Task: estimate the r²SCAN+U result for O6TiV2 [Pnnm, No. 58].
Answer: volume 10.1 Å³ per atom

Task: estimate the DFT-LDA result for the (001) Mo2RuTiU8 surface [Pmmm, No. 47].
Answer: work function 4.34 eV

Q: What does r2SCAN meta-GGA give for the (0001) B12LiMg2Nb3 surface [P6/mmm, No. 191]?
A: The work function is 3.20 eV.

Q: What does Ziman's formula (on r²SCAN's electron-phonon coupling, with PBEsol's spin-orbit correction) give for Al4Ir3Os [Im-3m, No. 229] (spin-orbit: if heavy)?
A: The rise of the phonon-limited resistivity with temperature at 300 K in r2SCAN, with any correction for spin-orbit coupling is 0.397 % per K.

Task: estimate the r2SCAN meta-GGA result for N3OsTc5 [R3m, No. 160].
Answer: reflectance at 58.4 nm by TDDFT 32.1 %, reflectance at 30.4 nm by TDDFT 0.48 %, depth of absorption at 58.4 nm by TDDFT 4.2 nm and depth of absorption at 30.4 nm by TDDFT 21.4 nm

Task: estimate the r²SCAN+rVV10 result for CdAs2 [P21/c].
Answer: volume 27.0 Å³ per atom

Q: What does r2SCAN meta-GGA give for FO2W [P3121, No. 152]?
A: The density is 6.77 g/cm³, the energy above competing phases is -24 meV/atom, the cohesive energy is 6.08 eV/atom and the states at Fermi level is 0.30 per eV per atom.

Task: estimate the r2SCAN meta-GGA result for BC2P [Pna21, No. 33].
Answer: shear modulus 298 GPa and Young's modulus 661 GPa

Task: estimate the r2SCAN meta-GGA result for Tl2TiTa2WO11 [C2/c].
Answer: net moment 0.00 μB per atom

Q: What does r²SCAN with the gap of HSE06, with independent particles give for Sc11Nb3O24 [P1]?
A: The highest principal long-wave refractive index is 2.14 and the energy of the single oscillator that stands for its dispersion is 8.8 eV.

Task: estimate the Boltzmann equation in PET-MAD, on a structure that the potential relaxed and DFT didn't result for NiO5Pd4 [Cccm, No. 66] (temperature: 300).
Answer: share of the lattice thermal conductivity that is tunnelling between modes at 300 K by the Boltzmann equation in a learned potential 0.92 %, share of the heat-carrying phonons' scattering that is by four-phonon collisions at 300 K by the Boltzmann equation in a learned potential 9.4 %, free path beyond which half of the heat is carried at 300 K by the Boltzmann equation in a learned potential 121.8 nm, lattice thermal conductivity along a at 300 K by the Boltzmann equation in a learned potential 49.60 W/(m K), lattice thermal conductivity along b at 300 K by the Boltzmann equation in a learned potential 40.58 W/(m K) and lattice thermal conductivity along c at 300 K by the Boltzmann equation in a learned potential 54.97 W/(m K)

Task: estimate the r²SCAN+rVV10 result for S6Sb4Se [P2, No. 3].
Answer: volume 26.9 Å³ per atom

Q: What does a learned potential, quasi-harmonic to first order, on a structure that the potential relaxed and DFT didn't give for TaIrSi [Pnma]?
A: The mean linear thermal expansion at 300 K by a learned potential is 6.0 10⁻⁶/K, the mean linear thermal expansion from 300 to 1000 K by a learned potential is 6.5 10⁻⁶/K, the mean Grüneisen parameter at 300 K by a learned potential is 1.92, the thermal pressure coefficient at 300 K by a learned potential is 4.84 MPa/K, the thermal expansion along a at 300 K by a learned potential is 3.5 10⁻⁶/K and the thermal expansion along b at 300 K by a learned potential is 8.1 10⁻⁶/K.

Task: estimate the DFT (PBEsol) result for Mo3N4Na [R3m, No. 160].
Answer: bulk modulus 236 GPa

Q: What does r²SCAN+U give for MnO3V [Cc, No. 9]?
A: The magnetisation is 0.00 T and the lead of parallel spins over the best other order is -8 meV per magnetic atom.

Task: estimate the r²SCAN+rVV10 result for GeInSe3 [P-31m, No. 162].
Answer: lattice thermal conductivity along a at 300 K by the Boltzmann equation in r2SCAN 4.56 W/(m K), lattice thermal conductivity along b at 300 K by the Boltzmann equation in r2SCAN 4.56 W/(m K), lattice thermal conductivity along c at 300 K by the Boltzmann equation in r2SCAN 1.29 W/(m K), free path beyond which half of the heat is carried at 300 K by the Boltzmann equation in r2SCAN 52.4 nm, mean lattice thermal conductivity with one isotope of each element at 300 K by the Boltzmann equation in r2SCAN 3.50 W/(m K) and share of the heat-carrying phonons' scattering that is by four-phonon collisions at 300 K by the Boltzmann equation in r2SCAN 6.0 %

Q: What does DFT (PBEsol) give for the (11-20) La2MgO6Si surface [R-3, No. 148] (remark: may be polar)?
A: The surface energy is 2.44 J/m².

Task: estimate the r2SCAN meta-GGA result for Fe2Pt3 [Fdd2, No. 43].
Answer: largest atomic moment 3.36 μB, magnetisation 1.24 T, size of the spin polarisation at Fermi level 51 % and lead of parallel spins over the best other order 47 meV per magnetic atom

Q: What does HSE06 hybrid DFT give for La2N11Si6Y [P4bm, No. 100]?
A: The computed least direct gap is 4.39 eV.

Task: estimate the r2SCAN meta-GGA result for AsNiV [Pnma, No. 62].
Answer: energy of formation -0.51 eV per atom

Q: What does r²SCAN+U give for NbO6V3 [R3, No. 146]?
A: The bulk modulus is 190 GPa.

Task: estimate the r2SCAN meta-GGA result for MnIrSn [F-43m].
Answer: volume 19.3 Å³ per atom
When it is measured, the volume is 19.69 Å³/atom (diffraction).

Task: estimate the r2SCAN meta-GGA result for BNa3O3 [P63/m, No. 176].
Answer: bulk modulus 55 GPa

Task: estimate the r2SCAN meta-GGA result for RuGe [Pm-3m].
Answer: energy of formation -0.21 eV per atom